Computed values

According to PET-OMat-S (machine-learned potential), Sr3ZnIn2 (space group P4/mmm) has an elastic tensor component C44 of 24.36 GPa, a VRH Poisson's ratio of 0.235, a polycrystalline longitudinal elastic wave velocity vl of 3.265 km/s, a speed of sound (shear waves, polycrystal) of 1.921 km/s and a ΘD (elastic) of 198.3 K.
At the r2SCAN+D4 level, Cs₂BaCl₄ (space group I4/mmm) (remark: without LO-TO splitting) shows a highest phonon wavenumber at q = 0 (without LO–TO splitting) of 236 cm^-1.
At the r²SCAN level, Mo₈CrW (space group P1̄) shows a lowest zone-center optical phonon frequency (negative if imaginary) of 137.9 cm^-1.
According to r2SCAN+D3(BJ), ordered In₀.₂Ga₀.₈As₀.₂P₀.₈ (space group R3m) has a calculated band gap of 1.26 eV.
According to rVV10, BaS₂O₆ (space group R3) has a lowest zone-center optical phonon frequency (negative if imaginary) of 65.09 cm^-1.
According to PBEsol, Zr2Sn (space group I4/mcm) has a formation energy of -0.51 eV atom⁻¹.
According to r²SCAN, GaAl3PAs3 (space group Cm) (-0.5% biaxial strain in the (010) plane) has a calculated band gap of 1.76 eV.
According to PBEsol, low cristobalite (SiO₂) (remark: without LO-TO splitting) has a highest phonon wavenumber at q = 0 (without LO–TO splitting) of 1177 cm^-1. As measured, it has a highest zone-centre phonon of 1196 cm⁻¹ (powder, infrared spectroscopy).